First-principles data

1. Li5CdO3 (P2/c): r2SCAN electron effective mass m* 0.90 m_0
2. YAgS2 (I41md): r2SCAN r2SCAN electronic dielectric constant 6.94
3. chalcopyrite CdGeP2: Boltzmann equation in PBEsol average lattice thermal conductivity at room temperature (PBEsol) 13.4 W/mK; vs measured: thermal conductivity 11 W/(m K) (300 K)
4. fluorite-type NbH2 (Fm-3m): r2SCAN minimum over directions of the r2SCAN phonon-limited resistivity ρ at room temperature 13.47 μΩ·cm, resistivity anisotropy ρ_max/ρ_min (r2SCAN) 1, phonon contribution to the resistivity at 77 K (Ziman formula, r2SCAN meta-GGA) 1.73 μΩ·cm, phonon-limited TCR at room temperature 0.39 % per K, Drude mean free time of electrons at room temperature from the r2SCAN functional 9.9 fs, plasma energy ħω_p (r2SCAN) 6.06 eV
5. Hg2GeSe4 (I-4): r2SCAN+rVV10 crystal density 7.09 g/cc, atomisation energy per atom 2.62 eV/atom; vs measured: density 7.179 g/cm³ (tetragonal, low-temperature modification, calculated from X-ray cell)
6. V2O5 (C2/m): r2SCAN+rVV10 atomic volume 13 A^3/atom; vs measured: V2O5 (Pmmn): volume 12.80 Å³/atom (292 K, diffraction)
7. Hf2NbHS6 (R3m): r2SCAN+rVV10 theoretical minimum vertical gap between the valence and conduction bands 1.66 eV
8. BaHI (P4/nmm): HSE06+D3 theoretical minimum vertical gap between the valence and conduction bands 3.43 eV, crystal density 5.39 g/cc, E_compound − E_competing phases -52 meV/atom; vs measured: density 4.8 g/cm³ (PbClF type, 298 K)
9. RbHgGeF7 (Cmcm): r2SCAN magnetization M 0.0 μB/atom
10. Na2LiP (P63/mmc): the Wannier-Mott model (on r2SCAN's masses and permittivity) Wannier exciton Bohr radius a_X 21.1 Å, exciton binding energy E_b (Wannier–Mott model) 0.058 eV
11. Ba2RhH4 (I4/mmm): r2SCAN bulk resistivity at room temperature 22 μΩ·cm
12. MgSO4·H2O (C2/c): r2SCAN+rVV10 formation energy from the elements -1.8 eV/atom; vs measured: formation enthalpy -382.9 kcal/mol for MgSO4(H2O)1 (298 K, crystalline)
13. Lu2GeC (P63/mmc), wavelength: 450, thickness: 10: r2SCAN+rVV10 plasma energy (minimum over polarisation directions) 1.05 eV, 450 nm reflectivity 51 %, −Re(ε)/Im(ε) at a wavelength of 450 nm 0.03, L* value 77, colour coordinate a* -1, CIELAB yellow-blue coordinate b* 0.00
14. Ti3Fe4Ru2Si3 (I4/mmm), temperature: 300: Boltzmann equation in PET-OMat, on a structure that the potential relaxed and DFT didn't mean lattice thermal conductivity κ_L at room temperature (BTE, machine learning potential) 26.34 W/mK, κ_L along the highest-κ_L direction (BTE, MLIP, 300 K) 29.51 W/mK, lowest directional lattice thermal conductivity at room temperature from the Boltzmann transport equation with a machine-learning interatomic potential 20.01 W/mK, ratio of maximum to minimum directional lattice thermal conductivity at room temperature from the Boltzmann transport equation with a machine learning interatomic potential 1.47, direction-averaged LTC in the isotopically pure limit at room temperature (MLP-based phonon BTE) 29.79 W/mK, mode-averaged relative phonon linewidth ⟨Γ/ω⟩ (MLFF + BTE, 300 K) 0.3 %
15. Ta2O4IBr (Amm2): HSE06 theoretical energy gap 1.6 eV
16. Mg2Ni2Ga3Al (Cm): r2SCAN r2SCAN square-wire resistivity ρ (w = 8 nm, T = 300 K) 20.2 μΩ·cm
17. Ni2Al2Ge (P-3m1): r2SCAN atomic volume 14 A^3/atom
18. Th2SnTe (Fm-3m): r2SCAN+rVV10 integrated solar absorptance A_sol of an optically flat surface 47 %, −Re(ε)/Im(ε) at a wavelength of 532 nm 0.00, 532 nm reflectivity 58 %, daylight transmittance at a film thickness of 10 nm 15 %
19. beta-tin-type InSb (I-4m2): r2SCAN formation energy from the elements 0.0 eV/atom; vs measured: InSb (F-43m): formation enthalpy -31 kJ/mol (298 K, thermochemical tables)
20. YbAg3 (I4/mmm): PBE theoretical energy gap 0.0 eV
21. Cs2AgBi (Cmcm): r2SCAN+rVV10 atomic volume 43 A^3/atom
22. ZrTa5C3 (P31m): r2SCAN integrated solar absorptance A_sol of an optically flat surface 48 %, −Re(ε)/Im(ε) at a wavelength of 450 nm 0.00, 450 nm reflectivity 45 %, polarization contrast in reflectance at 450 nm 2 points
23. CsLuZnTe3 (Cmcm): r2SCAN+rVV10 magnetization M 0.0 μB/atom
24. Ti3In4 (P4/mbm): PBEsol magnetization M 0.0 μB/atom
25. BaPtAl (P213): r2SCAN integrated solar absorptance A_sol of an optically flat surface 52 %, −Re(ε)/Im(ε) at a wavelength of 633 nm 0.00, 633 nm reflectivity 41 %, daylight transmittance at a film thickness of 10 nm 28 %, polarization contrast in reflectance at 633 nm 0 points
26. Cs2CdGe4 (Imm2), gap: own, wavelength: 1550, thickness: 500: r2SCAN+rVV10 with independent particles and r2SCAN+rVV10's gap ion-clamped dielectric constant within the independent-particle approximation (IPA) 7.95
27. Au2S (Pn-3m), temperature: 300, carriers: holes, doping: 19: AMSET in r2SCAN with spin-orbit coupling S (AMSET, p = 10¹⁹ cm⁻³, T = 300 K) 237 μV/K
28. Zr5Te4 (I4/m): r2SCAN spectral bandwidth of optical hyperbolicity 0.00 eV, C* 7, L* value 71, colour coordinate a* 4, CIELAB yellow-blue coordinate b* 6, plasma energy (minimum over polarisation directions) 2.39 eV
29. Ti5AlC3H (P3m1): r2SCAN+rVV10 atomic volume 12 A^3/atom
30. HfTi2O (Cmmm): PBEsol atomic volume 14 A^3/atom
31. SrPd2In2 (P4/nmm), wavelength: 633, thickness: 10: PBEsol, from the optical spectrum Drude plasma frequency 4.90 eV
32. LiTbPt2 (Fm-3m): PBEsol atomic volume 18 A^3/atom